Calculations on Sr₂SnTiO₆ (strontium tin titanium oxide) in P4/mmm, tetragonal (at 12 gigapascals) with PBEsol yield a unit cell dimension a of 5.510 Å, a lattice parameter c of 3.911 Å, a ρ of 6.123 g/cm³, an average distance from each atom to its closest neighbor of 2.087 Å and an average of the 6 shortest interatomic distances from the Sn site of 1.983 Å.

Experimentally, LaCN2Cl (P21/m) has a = 5.33, b = 4.03, c = 7.545 Å (single crystal, 293 K, single-crystal X-ray diffraction, on the paper's own axes). Calculations on LaCN2Cl in P21/m (+3% biaxial strain in the (001) plane) with PBEsol yield a unit cell dimension a of 5.467 Å, a lattice constant b of 4.104 Å, a lattice parameter c of 7.289 Å, a ρ of 4.428 g/cm³, an average distance from each atom to its closest neighbor of 1.852 Å and a smallest first-neighbour distance of lanthanum of 2.554 Å.

Measurements on ScAlO3 (perovskite, Pnma) find a density of 4.28 g/cm³. With PBE, we obtain for ScAlO₃ (scandium aluminate) in I4/mcm, tetragonal a unit cell dimension a of 5.158 Å, a lattice parameter c of 7.184 Å, a ρ of 4.168 g/cm³ and an average distance from each atom to its closest neighbor of 1.921 Å.

With PBE+D3(BJ), we obtain for VSnS₄ (vanadium tin sulfide) in P2/m, monoclinic (+1.6% [001] uniaxial strain) a unit cell dimension a of 5.385 Å, a lattice constant b of 3.429 Å, a lattice parameter c of 6.369 Å, a ρ of 4.207 g/cm³, an average distance from each atom to its closest neighbor of 2.412 Å and a smallest first-neighbour distance of vanadium of 2.375 Å.

With PBE+U, we obtain for Li4Ni3WO8 in R-3m a unit cell dimension a of 6.008 Å and a lattice parameter c of 14.52 Å.

Calculations on InGa₃AlSb₅ (indium gallium aluminum antimonide) in Imm2, orthorhombic ((001)-plane biaxial strain: +1.2%) with PBE yield a unit cell dimension a of 4.522 Å, a lattice constant b of 4.524 Å, a lattice parameter c of 31.02 Å, a ρ of 5.023 g/cm³, an average distance from each atom to its closest neighbor of 2.729 Å and a smallest first-neighbour distance of indium of 2.841 Å.

With PBE+U, we obtain for MgCdV3O8 in P63mc a unit cell dimension a of 6.021 Å and a lattice parameter c of 9.791 Å.

With PBEsol, we obtain for LaY₃O₆ (lanthanum yttrium oxide) in Cm, monoclinic (+0.8% [001] uniaxial strain) a unit cell dimension a of 13.27 Å, a lattice constant b of 3.653 Å, a lattice parameter c of 6.547 Å, a ρ of 5.969 g/cm³, an average distance from each atom to its closest neighbor of 2.255 Å and a smallest first-neighbour distance of lanthanum of 2.316 Å.

Calculations on B₄CTa₅ in R3̄m, rhombohedral (at 3 gigapascals) with PBEsol yield a unit cell dimension a of 3.192 Å, a lattice parameter c of 39.30 Å, a ρ of 13.79 g/cm³, an average distance from each atom to its closest neighbor of 2.259 Å and an average of the 6 shortest interatomic distances from the B site of 2.266 Å.

Calculations on WMoS₄ (tungsten molybdenum sulfide) in P6̄m2, hexagonal (at 1.5 gigapascals) with PBE+D3(BJ) yield a unit cell dimension a of 3.138 Å, a lattice parameter c of 11.89 Å, a ρ of 6.684 g/cm³ and an average distance from each atom to its closest neighbor of 2.398 Å.

Calculations on S₅Se₃Sn₄ in P3m1, trigonal ((0001)-plane biaxial strain: +1.6%) with PBE+D3(BJ) yield a unit cell dimension a of 3.789 Å, a lattice parameter c of 23.31 Å, a ρ of 4.997 g/cm³, an average distance from each atom to its closest neighbor of 2.643 Å, a smallest first-neighbour distance of selenium of 2.710 Å and a largest Se–ligand distance in the first coordination shell of 2.717 Å.

Calculations on intermetallic SrMg₄Ti in P6̄m2, hexagonal with LDA yield a unit cell dimension a of 5.852 Å, a lattice parameter c of 10.24 Å, a ρ of 2.545 g/cm³ and an average distance from each atom to its closest neighbor of 2.896 Å.